Q: What does DFT-r2SCAN give for Ba5Ta4O15 [P-3m1]?
A: The average volume per atom is 14.4 Å³ per atom.
Measurements on it find a volume of 14.29 Å³/atom (298 K, diffraction).

Task: estimate the the study of a defect (r2SCAN, against HSE06's band edges) result for an interstitial H atom in monoclinic Cu2BaS2 [C2/m, no. 12].
Answer: defect formation energy E_f (EF at midgap, most favorable chemical potentials) 1.47 eV

Task: estimate the DFT-PBEsol result for InAs at −1% strain.
Answer: formation energy with respect to the binary compounds 0.0 meV/atom

Q: What does effective-mass theory with HSE06 parameters and dopant level give for GaAs containing 1.2×10¹⁴ Ge atoms/cm³ and strained by +0.44%?
A: The BE is 27.5 meV and the square root of the mean-square radius is 3.51 nm.

Q: What does DFT-PBEsol give for GaIn3As3Sb (strain: −0.5%)?
A: The formation energy with respect to the binary compounds is 36.0 meV/atom.

Q: What does DFT-r2SCAN give for orthorhombic Rh4Gd3As4 [Pmmm, no. 47] (remark: the magnetic order is undecided)?
A: The largest atomic magnetic moment is 7.05 μ_B, the volume magnetization μ0M is 1.19 T, the unsigned degree of spin polarisation at EF is 10 % and the ferromagnetic stabilization energy relative to the lowest competing magnetic order is 2 meV per magnetic atom.

Q: What does the Bethe-Salpeter equation (on r2SCAN's bands) give for monoclinic Ba2P7I [P2_1/m, no. 11] (gap: HSE06)?
A: The S1 exciton binding energy (BSE) is 0.280 eV.

Task: estimate the DFT-r2SCAN result for triclinic Zr2InCsO6 [P-1, no. 2].
Answer: average volume per atom 17.4 Å³ per atom

Q: What does the learned potential PET-MAD, at its own relaxed structure and not DFT's give for tetragonal Ru2BaSb2 [I4/mmm, no. 139]?
A: The MLFF-relaxed volume is 24.83 Å³ per atom, the ΔEf (MLIP-only relaxation) is -0.532 eV/atom and the MLIP hull distance at the MLIP-optimized geometry is 52 meV/atom.

Q: What does VASP (PBEsol) give for Al-doped 4H-SiC (10^17.7 cm⁻³) grown at 1500 °C with an anion share of 1 (remark: an upper limit)?
A: The log10 of the compensating charge density in e/cm³ is 12.

Task: estimate the DFT-PBEsol result for silver containing trace antimony at 425 °C under an applied −1.5 GPa (remark: positive pressure is hydrostatic tension).
Answer: binding energy between a solute atom and a vacancy 0.231 eV, impurity–vacancy exchange barrier 0.525 eV and jump-rate prefactor 2.10 THz

Q: What does r2SCAN+rVV10 give for hexagonal SnMgNa2 [P6_3/mmc, no. 194]?
A: The volumetric mass density is 2.88 g/cm^3 and the cohesive energy (E_coh) is 2.17 eV/atom.